Computed values

La2Ir (P-3m1) / GGA-PBEsol / mean density of states in a window of roughly ±0.2 eV centred on E_F: 0.831 states/eV per atom / Fermi-surface average of v_F: 4.061 10⁵ m/s / direction-averaged ω_p: 3.715 eV / unscreened plasma energy in the basal plane: 3.794 eV / Drude plasma energy ħω_p along the c axis: 3.551 eV / direction-averaged ρλ: 17.85 10⁻¹⁶ Ω m²
chalcopyrite AgInS2 (I-42d), +2% uniaxial strain along [100] / HSE / calculated bandgap energy: 1.51 eV [observed: unstrained AgInS2 (chalcopyrite, I-42d): band gap 1.9 eV (298 K, low-temperature form)]
In2Ga2AlAs5 (I-4m2) / GGA-PBEsol / modulus of rigidity (Hill average): 34.32 GPa / Hill Young's modulus E_H: 87.27 GPa / elastic constant C11: 116.3 GPa / elastic constant C12: 26.20 GPa / elastic constant C13: 48.20 GPa
Pb2SnS2Se (P3m1) / optPBE-vdW / formation energy: -0.62 eV/atom
Sc2Mn2CoNi3 (Fmmm) / PBEsol+DMFT / calculated bandgap energy: 0.00 eV
MgScRh (I4mm) / optPBE-vdW / formation energy: -0.61 eV/atom
Y2ScZrP4 (P2/m) / PET-OMAD-S (machine-learned potential) / bulk elastic modulus: 104 GPa
PbMg2SeTe2 (Cm) / HSE / calculated bandgap energy: 2.01 eV
Li2TlPO4 (I-42m) / GGA-PBEsol / formation energy: -2.05 eV/atom
Ba2LaTaO6 (R-3) / DSH / calculated direct gap E_g,dir: 6.511 eV
Ge3Sn2Se4Te (R3m) / PET-OMAD-S (machine-learned potential) / bulk elastic modulus: 41 GPa
chalcopyrite AgAlS2 (I-42d) / N12 / average volume per atom: 20.6 Å^3/atom [observed: volume 20.80 Å³/atom (diffraction)]
MgScCuZn (F-43m) / SCAN (remark: doubtful: it includes the strain energy of another functional's geometry) / formation energy: -0.34 eV/atom
TiCo4Al3 (I4/mmm) / LDA (remark: doubtful: it includes the strain energy of another functional's geometry) / formation energy: -0.69 eV/atom
Sc2TiAlN (P4/mmm) / r²SCAN / average volume per atom: 15.9 Å^3/atom
B20 NiSi / MACE-MPA-0 (machine-learned potential) (remark: without LO-TO splitting) / top zone-centre optical mode: 359 cm⁻¹ [observed: NiSi (Pnma): highest zone-centre phonon 398 cm⁻¹ (film, Raman scattering at room temperature)]
Ta2Hf5 (I4/mmm) / optB88-vdW / formation energy: 0.09 eV/atom
BaSrSe2O8 (P-3m1) / r²SCAN+D3(BJ)-ATM / formation energy: -1.83 eV/atom
BaSr2CoSi2O8 (P-3m1) / CAM-B3LYP (remark: doubtful: the result may have an error that comes from the set-up or the analysis) / modulus of rigidity (Hill average): 63.20 GPa / Hill Young's modulus E_H: 159.9 GPa / elastic constant C11: 177.0 GPa / elastic constant C12: 67.45 GPa / elastic constant C13: 63.63 GPa / elastic constant C33: 304.6 GPa
CaInGe (P6_3/mmc) / HSE (remark: without LO-TO splitting) / top zone-centre optical mode: 227 cm⁻¹
SrMgS2O8 (R-3), +3% biaxial strain in the (0001) plane / vdW-DF3-opt1 / calculated bandgap energy: 6.01 eV
Sc4As3Se (Cmmm), on the lattice of Sc4Sb3Se / HSE / lowest optical-branch frequency at the BZ center (negative for an imaginary mode): 97.95 cm⁻¹
Fr2MoCuI6 (Fm-3m), at 1.5 GPa / PBEsol+SOC (remark: not the ground state) / largest local magnetic moment (spin contribution): 2.379 μB / largest absolute orbital contribution to an atom's magnetic moment: 0.007 μB
HgZn2SeTe2 (Imm2), -0.5% uniaxial strain along [010] / HSE / calculated bandgap energy: 1.08 eV